[LDA] CoSe [P6₃/mmc, no. 194]: volume = 13.6 Å³ per atom [expt.: volume = 15.12 Å³/atom (diffraction)]
[SevenNet-l3i5+D3(BJ) (machine-learned potential)] GeSi₂O₆ [C2, no. 5]: volume = 13.0 Å³ per atom
[PBEsol] D022 MoAl₃: volume = 14.8 Å³ per atom [expt.: MoAl3 (Cm): volume = 15.11 Å³/atom (diffraction)]
[PBE] Sm₁₁Ni₄In₉ [Cmmm, no. 65]: volume = 25.1 Å³ per atom
[MACE-MPA-0 (machine-learned potential)] In₃GaS₆ [R3, no. 146]: volume = 21.6 Å³ per atom
[PBEsol] Pb₂HfSnO₆ [P4/m, no. 83]: volume = 13.6 Å³ per atom
[PET-OMat-S (machine-learned potential)] ScNbO₄ [P-4m2, no. 115], P = 20 GPa: volume = 10.0 Å³ per atom
[PBE] Cs₂SiBrI₅ [I4mm, no. 107]: volume = 43.1 Å³ per atom
[PBEsol] NbWGeSi3 [Amm2], +2.4% biaxial strain in the (100) plane: volume = 14.9 Å³ per atom
[PBEsol] YSc₂In₃N₆ [I4mm, no. 107]: volume = 12.4 Å³ per atom
[MACE-MPA-0 (machine-learned potential)] GaAl2AsSb2 [Imm2], at 3 GPa: volume = 26.3 Å³ per atom
[PBEsol] NbW₂Mo [P4mm, no. 99]: volume = 16.0 Å³ per atom